Simulation summary

[MACE-MPA-0 (machine-learned potential)] A-type Sc2O3: E_form = -3.6 eV per atom [observed: Sc2O3 (cubic, Ia-3): formation enthalpy = -1909 kJ/mol]
[HSE06@PBE] tetragonal KLaSn2O6 (P4/mmm): computed energy gap = 3.2 eV
[DFT (PBE)] NaAgCl2 (P4/mmm), 1 + 1 superlattice: E_form = -1.2 eV per atom
[rVV10] monoclinic Ga4N2PAs (Pm): density of states within about 0.4 eV of the Fermi energy = 0.109 states/eV per atom
[rVV10] InS, freestanding sheet, bilayer, one layer rotated by 180°, S at the hollow site: ionization potential (IP) = 6.2 eV
[DFT (PBE)] tetragonal CoNiCu2Al4 (P4/mmm), superlattice with a 1 + 1 repeat: theoretical density = 5.814 g/cm3, nearest-neighbor distance averaged over all atoms = 2.514 Å, unit cell dimension a = 2.907 Å, lattice parameter c = 11.92 Å, Co–neighbour distance averaged over the 8 closest atoms = 2.478 Å, Ni–neighbour distance averaged over the 8 closest atoms = 2.503 Å
[WC] WTe2, freestanding sheet, bilayer, parallel stacking, Te over Te: computed lowest direct band-gap energy E_dir = 1.097 eV
[SCAN] SbNbC2, freestanding sheet (remark: doubtful): ionization potential (IP) = 6.0 eV
[r²SCAN+rVV10] orthorhombic NbWSSe3 (Pmm2): density of states within about 0.4 eV of the Fermi energy = 0.385 states/eV per atom
[DFT (r2SCAN)] trigonal SrCd2As2 (P-3m1): theoretical density = 5.914 g/cm3, nearest-neighbor distance averaged over all atoms = 2.824 Å, unit cell dimension a = 4.483 Å, lattice parameter c = 7.457 Å, Sr–neighbour distance averaged over the 6 closest atoms = 3.194 Å [observed: a = 4.46, c = 7.42 Å]
[HSE03] PbI2, freestanding sheet, bilayer, one layer rotated by 180°, I directly above I: computed energy gap = 3.0 eV
[LAK] Bi2Se2Te, sheet, two layers, turned 180°, Se over Bi: ionization potential (IP) = 5.7 eV
[DFT (PBEsol)] triclinic Ge2SnSiO8 (P1), superlattice with a 2 + 2 repeat: theoretical density = 3.754 g/cm3, nearest-neighbor distance averaged over all atoms = 1.741 Å, unit cell dimension a = 4.971 Å, unit-cell edge length b = 7.347 Å, lattice parameter c = 10.18 Å, Si–neighbour distance averaged over the 4 closest atoms = 1.642 Å
[AM05] tetragonal ordered SrSe0.5S0.5 (P4/mmm), superlattice with a 1 + 1 repeat (remark: doubtful): CBM effective mass = 0.39 m_0
[HSEsol] orthorhombic SrPbBiTaO6 (Amm2), superlattice with a 2 + 2 repeat: computed energy gap = 2.3 eV
[r²SCAN+D3(BJ)] monoclinic Zr2S2SeTe (Cm): Zr–neighbour distance averaged over the 6 closest atoms = 2.680 Å